1. orthorhombic ZnGeN2, Sn replacing Ge, 1 of 8 replaced: DFT-PBEsol calculated widest gap near the Fermi level 1.532 eV, calculated gap between filled and empty levels 1.532 eV [experiment: undoped ZnGeN2 (Pna21): band gap = 3.4 eV (photoluminescence)]
2. FrAsH in C2/m, neutral interstitial F, 36-atom supercell: MS1 calculated widest gap near the Fermi level 0.913 eV, calculated gap between filled and empty levels 0.000 eV
3. CuPS3 in P42/mnm, Si replacing P, 1 of 8 replaced: DFT-HSE06 calculated widest gap near the Fermi level 2.186 eV, calculated gap between filled and empty levels 0.000 eV [experiment: undoped CuPS3 (P42/mnm): band gap = 2.2 eV (298 K, UV-vis diffuse reflectance)]
4. AgCu2PS4 in Pmn21, Fe replacing Cu, 1 of 8 replaced: DFT-HSE06 calculated widest gap near the Fermi level 1.647 eV, calculated gap between filled and empty levels 1.647 eV, net spin moment of the cell 3 μB, largest spin moment on one atom 2.825 μB
5. Ag2B2SSe3 in C2, Sb substituting for Se (site 1 of 2), 1 in 12: DFT-PBEsol (remark: doubtful: the moment doesn't fit the electron count, so bands are partly filled on this k-mesh) calculated widest gap near the Fermi level 0.811 eV, calculated gap between filled and empty levels 0.000 eV
6. InS in Pnnm, C replacing S, 6.25% C doping: DFT-HSE06 calculated widest gap near the Fermi level 1.491 eV, calculated gap between filled and empty levels 1.020 eV [experiment: undoped InS (Pnnm): band gap = 1.9 eV (single crystal, 300 K, optical measurements)]
7. Zr2N2O in Immm, vanadium replacing Zr, ε_biaxial = +3%, strain plane (100) in the ordered-cell basis, V doping level 25%: DFT-HSE06 (remark: doubtful) calculated widest gap near the Fermi level 2.481 eV, calculated gap between filled and empty levels 2.481 eV
8. In4Al4As3Sb5 in Cm, neutral Al-site vacancy (next to 2 As and 2 Sb), 32-atom supercell: DFT-PBEsol calculated widest gap near the Fermi level 0.202 eV, calculated gap between filled and empty levels 0.000 eV
9. InAl3P2As2 in R3m, Se substituting for P (site 3 of 4), 6.25% Se: v2-sregTM calculated widest gap near the Fermi level 1.147 eV, calculated gap between filled and empty levels 0.000 eV
10. AgSbS2 in P-1: TPSS calculated widest gap near the Fermi level 1.183 eV, calculated gap between filled and empty levels 1.183 eV [experiment: AgSbS2 (phase not stated): band gap = 1.73 eV]
11. HfGeSi2O8 in Cmm2, S replacing O (next to 1 Ge, 1 Hf and 1 Si), 1 of 16 replaced: evGW@r2SCAN calculated widest gap near the Fermi level 5.684 eV, calculated gap between filled and empty levels 5.684 eV
12. RbScCr2O8 in C2/m, neutral interstitial Li, 36-atom supercell: r2SCAN+rVV10 calculated widest gap near the Fermi level 2.204 eV, calculated gap between filled and empty levels 0.474 eV
13. InGa5P6 in P-4m2: HSEsol calculated widest gap near the Fermi level 2.087 eV, calculated gap between filled and empty levels 2.087 eV
14. LiAgGa2S4 in I-4, neutral Ga-site vacancy (site 2 of 2), 32-atom supercell: DD-PBE0 (remark: doubtful: the run may have ended in a false, metastable or unconverged electronic or spin state) calculated widest gap near the Fermi level 2.548 eV, calculated gap between filled and empty levels 0.000 eV, net spin moment of the cell 0.488 μB, largest spin moment on one atom 0.051 μB
15. La2YLu3O9 in P3m1, S replacing O (site 7 of 9), 11.1% S doping: DFT-r2SCAN calculated widest gap near the Fermi level 3.316 eV, calculated gap between filled and empty levels 3.316 eV
16. PoS in P1, neutral interstitial O, 24-atom supercell: DFT-HSE06 calculated widest gap near the Fermi level 0.909 eV, calculated gap between filled and empty levels 0.909 eV